Calculated properties

| compound | space group | case | measured | method | volume per atom [Å³ per atom] |
|---|---|---|---|---|---|
| PbBiO2Cl | Cmcm | -2% biaxial strain in the (100) plane | unstrained PbBiO2Cl (Cmcm): volume = 19.49 Å³/atom (diffraction) | PBE | 20.3 |
| PdNiSi2 | P21/m | +1.5% biaxial strain in the (001) plane | - | WC | 13.7 |
| AgO | P42/mmc | - | AgO (C2/c): volume = 13.31 Å³/atom (diffraction) | MACE-MPA-0 (machine-learned potential) | 14.9 |
| Co3Cu3Cd2N2 | P-4m2 | +1.6% biaxial strain in the (001) plane | - | PBE | 12.1 |
| PtCuAl | I4mm | at 9 GPa | - | PET-OMat-S (machine-learned potential) | 13.1 |
| willemite-II Si3N4 | - | -1% biaxial strain in the (001) plane | unstrained Si3N4 (P63/m): volume = 10.39 Å³/atom (200 K, diffraction) | LDA | 9.4 |
| Zn3SeTe2 | P3m1 | - | - | r2SCAN+D3(BJ) | 26.1 |
| m-HfO2 | - | +3% uniaxial strain along [010] | unstrained HfO2 (P21/c): volume = 11.53 Å³/atom (diffraction) | PET-OMAD-S (machine-learned potential) | 11.3 |
| SiZrO4 | Cmmm | - | SiZrO4 (I41/amd): volume = 10.90 Å³/atom (diffraction) | PBEsol | 10.2 |
| SnGePb4 | P3m1 | - | - | PBEsol | 37.0 |
| CdZn2O3 | Cmc21 | +2% biaxial strain in the (001) plane | - | PBE | 14.0 |
| ordered Ta0.5Nb0.5C | P-6m2 | - | - | LDA | 12.7 |
| LiBiCr4O8 | I-4m2 | +2.4% uniaxial strain along [100] | - | PBEsol | 11.1 |
| ScCuH2F2 | R3m | - | - | vdW-DF-cx | 11.7 |
| anti-K2NiF4-type Ca4As2O | - | +1% uniaxial strain along [001] | - | PBEsol | 22.3 |
| Tm4Zr5Ni2P4 | P4/mbm | - | - | PBE | 19.2 |
| CuAu-ordered In0.5Ga0.5Sb | P-4m2 | - | - | r2SCAN | 32.0 |
| Ru | - | at 6 GPa | Ru (P63/mmc) at ambient pressure: volume = 13.55 Å³/atom (diffraction) | PET-MAD-S 1.6 (machine-learned potential) | 13.2 |
| wurtzite ZnO | P63mc | - | volume = 11.90 Å³/atom (293 K, diffraction) | SevenNet-0 (machine-learned potential) | 12.4 |
| WMoC2 | P63/mmc | +1.5% biaxial strain in the (0001) plane | - | PET-OMat-S (machine-learned potential) | 10.8 |
| rock-salt GeS | - | - | GeS (Pnma): volume = 20.48 Å³/atom (diffraction) | r2SCAN | 19.5 |
| cubic SrTiO3 | - | +1.5% uniaxial strain along [111] | unstrained SrTiO3 (Pm-3m): volume = 11.85 Å³/atom (diffraction) | MACE-MPA-0 (machine-learned potential) | 12.4 |
| InGaAlSb3 | Cm | - | - | PBE | 32.1 |
| SiGe | Imm2 | - | - | r2SCAN | 22.7 |
| Ru2CoNiAl4 | R-3m | +2.4% uniaxial strain along [0001] | - | PBE | 12.9 |
| CdSeO3 | Pnma | +0.8% biaxial strain in the (010) plane | unstrained CdSeO3 (Pnma): volume = 13.43 Å³/atom (298 K, diffraction) | PET-OMAD-S (machine-learned potential) | 13.6 |
| CdCl2 | R-3m | - | volume = 24.94 Å³/atom (diffraction) | r2SCAN+D3(BJ) | 24.7 |
| ordered Hg0.5Zn0.5Se0.5Te0.5 | R3m | - | - | SevenNet-0 (machine-learned potential) | 30.1 |
| SrO2 | Fm-3m | at 4 GPa | SrO2 (I4/mmm) at ambient pressure: volume = 13.76 Å³/atom (diffraction) | PET-OMat-S (machine-learned potential) | 16.4 |
| ordered Cd0.5Zn0.5Cl2 | C2/m | - | - | PBE+D3(BJ) | 23.1 |
| NaAgHgO2 | I4mm | at 5 GPa | - | MACE-MPA-0 (machine-learned potential) | 15.2 |
| ordered Ba0.5Sr0.5ZrO3 | P4/mmm | - | - | r2SCAN | 14.6 |